Computed values

Within DFT (r2SCAN), Ge2SbTe2Se in Pm is found to have a near-Fermi-level density of states (DOS, window half-width ≈ 0.4 eV) of 0.221 states/eV per atom.
MgLa2Co2 in P4/mbm was studied in rVV10, where its near-Fermi-level density of states (DOS, window half-width ≈ 0.2 eV) equals 1.112 states/eV per atom.
LaZrNi2Ge2 in P-3m1, no. 164 was studied in PET-OMat-S (machine-learned potential), where its elastic stiffness coefficient c44 equals 49.97 GPa, its Poisson's ratio (Voigt–Reuss–Hill average) equals 0.284, its aggregate compressional wave velocity VP equals 4.833 km/s, its transverse elastic wave velocity in the polycrystal equals 2.656 km/s and its ΘD (elastic) equals 333.1 K.
A selenium atom occupying a carbon lattice site (SeC) in rock-salt niobium monocarbide in Fm-3m, no. 225 (sublattice concentration 1/16) was studied in OFR2, where its near-Fermi-level density of states (DOS, window half-width ≈ 0.4 eV) equals 0.338 states/eV per atom.
Within DFT (PBEsol), Cd3Zn2SSe4(11-20) surface in R3m, no. 160 (film 8.3 angstroms in thickness) is found to have a conduction band minimum below the vacuum level of 4.21 eV.
Experimentally, undoped AgAlSe2 (I-42d) has a band gap of 2.55 eV. A neutral Se vacancy in AgAlSe2 in R-3m (28-atom cell) was studied in hybrid DFT (HSE06), where its theoretical widest band gap in the vicinity of the Fermi level equals 1.013 eV and its theoretical electronic gap between occupied and empty levels equals 1.013 eV.
Within DFT (PBEsol), the (100) surface of Pb2Sn2SeTe3 in C2/m (14.5 Å film) is found to have a conduction band minimum below the vacuum level of 4.27 eV.
Bi substituting for Sn in Mg2SnZnO4 in Pm (1 in 4) was studied in mBEEF, where its theoretical widest band gap in the vicinity of the Fermi level equals 1.205 eV and its theoretical electronic gap between occupied and empty levels equals 0.000 eV.
Within DFT (r2SCAN), Ca5Ag3 in Fmmm, no. 69 is found to have a unit-cell edge length a of 11.26 angstrom, a unit-cell parameter b of 11.26 angstrom and a c-axis length of 14.98 angstrom.
Within DFT (r2SCAN), a neutral Br vacancy in a sheet of Ac2SiBr2 (35-atom cell) is found to have a thickness t measured between outermost atomic centres of 7.144 angstrom, a mean outward displacement of first-shell atoms from the defect site of 0.143 angstrom and a maximum host-atom displacement Δr_max of 0.143 angstrom.
Mg3YCu3 in P6_3/m, no. 176 was studied in DFT (PBEsol), where its formation enthalpy equals -0.11 eV atom⁻¹.
Within DFT (LDA), C54-titanium disilicide(110) surface (film 4.1 angstroms in thickness) (remark: doubtful: it includes the strain energy of another functional's geometry) is found to have a surface energy γ of 2.30 J/m^2.
Neutral interstitial rhodium (Rh_i) in SrRhGa6 in P4/mmm, no. 123 (32-atom supercell, referenced to the pure elements) was studied in MACE-MPA-0 (machine-learned potential), where its E_form equals -0.67 eV.
Within WC, SrZnSn2(010) surface in P2_1/m, no. 11 (film 11.3 angstroms in thickness) is found to have a near-Fermi-level density of states (DOS, window half-width ≈ 0.2 eV) of 0.399 states/eV per atom.
Within hybrid DFT (HSE06), Ca4ZnAl in P4/mmm, no. 123 is found to have a near-Fermi-level density of states (DOS, window half-width ≈ 0.4 eV) of 0.571 states/eV per atom.
Within MACE-MPA-0 (machine-learned potential), Mn2CoB2 in Cmmm, no. 65 is found to have a bulk modulus B of 177 GPa.
Within SevenNet-l3i5 (machine-learned potential), In4SbAs3Sn4S4 in R3m is found to have a formation enthalpy of -0.20 eV atom⁻¹.
Within HISS, Pd13Pt2Au18 in C2, no. 5 (two widely spaced dopants) is found to have a near-Fermi-level density of states (DOS, window half-width ≈ 0.4 eV) of 0.355 states/eV per atom.
Cd5S2SeTe2 in Cm, no. 8 was studied in DFT (PBEsol), where its bulk modulus B equals 50 GPa.
Within TASK, a 2D sheet of RhGaSe3 in P2_1/m, no. 11 (N = 2 layers) is found to have a conduction band minimum below the vacuum level of 4.50 eV.
Within r2SCAN+SOC, WRhPt(100) surface in Imm2, no. 44 (film 4.1 angstroms in thickness) (remark: doubtful: it includes the strain energy of another functional's geometry) is found to have a surface energy γ of 2.77 J/m^2.
A (11-20) surface slab of NiSnBi (approximately 8 Å thick, indexed in the ordered unit cell, with Pb on the outermost Sn sites) was studied in DFT (PBEsol) (remark: doubtful), where its near-Fermi-level density of states (DOS, window half-width ≈ 0.2 eV) equals 0.541 states/eV per atom.
YPd2Si2(100) surface in I4/mmm, no. 139 (film 6.1 angstroms in thickness) was studied in MS-PBEl (remark: doubtful: it includes the strain energy of another functional's geometry), where its surface energy γ equals 1.62 J/m^2.
Within hybrid DFT (HSE06), a (100) surface slab of MgHf2Ni2 (approximately 7 Å thick, indexed in the ordered unit cell, with Ti on the outermost Hf sites) is found to have a near-Fermi-level density of states (DOS, window half-width ≈ 0.2 eV) of 0.441 states/eV per atom, a spin polarisation near the Fermi level of 35.50 % and a maximum atom-resolved spin moment of 0.795 Bohr magnetons.